C6H4ClNO2 (P1): calculated and measured properties

Volume
- experiment: 11.08 Å³/atom (90 K, diffraction)
- calculated, rVV10: 10.88 Å³/atom
- calculated, LDA: 9.889 Å³/atom
- calculated, r2SCAN+D3(BJ): 10.85 Å³/atom
- calculated, r2SCAN+D4: 10.93 Å³/atom
- calculated, PET-OMat-S+D3(BJ) (machine-learned potential): 10.95 Å³/atom
- calculated, HSE06+D3(BJ): 11.21 Å³/atom